HISS predicts that C11b AlCr$_{2}$ (+1.6% (110) biaxial strain) has a calculated band-gap energy of 0.00 eV.

r²SCAN predicts that Ca$_{4}$LiP$_{3}$N$_{6}$ (Im$\bar{3}$m) (with the lattice vectors of LiCa$_{4}$B$_{3}$N$_{6}$) has an electronic density of states near the Fermi level (within about 0.4 eV) of 0.388 states/eV per atom.

SCAN predicts that Mg2ZnS3 (P-3m1) (remark: doubtful: it includes the strain energy of another functional's geometry) has a formation enthalpy of -1.33 eV per atom.

LDA gives K$_{3}$CsH$_{4}$O$_{4}$ (P1) a conduction-band effective mass of 0.42 mₑ.

r²SCAN+rVV10 predicts that VCr$_{2}$Co$_{6}$Al$_{3}$ intermetallic (Immm) has a formation enthalpy of -0.31 eV per atom.

PET-MAD-S 1.6 (machine-learned potential) predicts that TiZn2Ge (C2/m) has a cell volume per atom of 14.7 Å³ per atom.

PET-OMat-S (machine-learned potential) predicts that titanium ruthenium phosphide (Ti$_{2}$Ru$_{3}$P$_{2}$) (R3m) has a cell volume per atom of 14.4 Å³ per atom.

LDA gives InTlS2 (I4/mcm) a cell volume per atom of 23.9 Å³ per atom. Experimentally, InTlS2 (P63/mmc) has a volume of 23.43 Å³/atom (diffraction).